Simulation summary

K₂NaTlAs₂ (space group Ibam) by DFT-PBE → volume 31.2 Å³/atom
NiAs-type CrS (space group P6₃/mmc) by r2SCAN+rVV10 → density 4.43 g/cm³, cohesive energy 4.29 eV/atom, states at Fermi level 0.423 per eV per atom [measured: density = 4.85 g/cm³ (hexagonal); CrS (phase not stated): cohesive energy = 824 kJ/mol (heats of formation)]
Al₂Ti₃S₆Br₆ (space group P3̄1m) by r2SCAN+rVV10 → volume 22.5 Å³/atom
δ-TaON by DFT-HSE06 → volume 13.0 Å³/atom [measured: TaON (P21/c): volume = 10.76 Å³/atom (diffraction)]
matlockite-type CaClF by r2SCANh → computed band gap 7.14 eV
Hf3BeIn (space group Pm-3m) by DFT-r2SCAN → magnetic moment 0.00 μB/atom
DyRhSi (space group Pnma) by DFT-PBE (remark: 4f moments left out) → magnetic moment 0.00 μB/atom
Ca₂Ir₂Al (space group C2/c) by DFT-r2SCAN → density 7.83 g/cm³, energy above competing phases -51 meV/atom, cohesive energy 5.08 eV/atom, states at Fermi level 0.48 per eV per atom
Cs3NiBr5 (space group I4/mcm) by DFT-PBE → density 3.78 g/cm³, energy above competing phases 31 meV/atom, cohesive energy 2.85 eV/atom
BaIrSnF (space group P4/nmm) by DFT-r2SCAN → volume 23.1 Å³/atom
NaHfI₅ (space group Pnna) by DFT-r2SCAN → volume 40.7 Å³/atom
YAs₂P₃ (space group P2₁/m) by DFT-r2SCAN → formation energy -0.60 eV/atom
Th₂Au₂InAl (space group P4̄m2) by PBEsol, Reuss's bound at 300 K → Reuss bulk modulus at 300 K by PBEsol 99 GPa
RbTlS (space group P4/nmm) by r2SCAN+rVV10 → density 5.61 g/cm³, energy above competing phases 104 meV/atom, cohesive energy 2.87 eV/atom
CePtSi (space group I41md) by DFT-PBE → density 9.56 g/cm³, energy above competing phases -68 meV/atom, cohesive energy 5.93 eV/atom, states at Fermi level 1.58 per eV per atom
UAsTe (space group P4/nmm) by r2SCAN+rVV10 (remark: the magnetic order is undecided) → largest atomic moment 2.39 μB, magnetisation 0.38 T, size of the spin polarisation at Fermi level 81 %, lead of parallel spins over the best other order 1 meV per magnetic atom [measured: UAsTe (UGeTe type, I4/mmm): ordered moment = 1.6 μB (for U); UAsTe (I4/mmm): saturation moment per atom = 0.43 μB (magnetization)]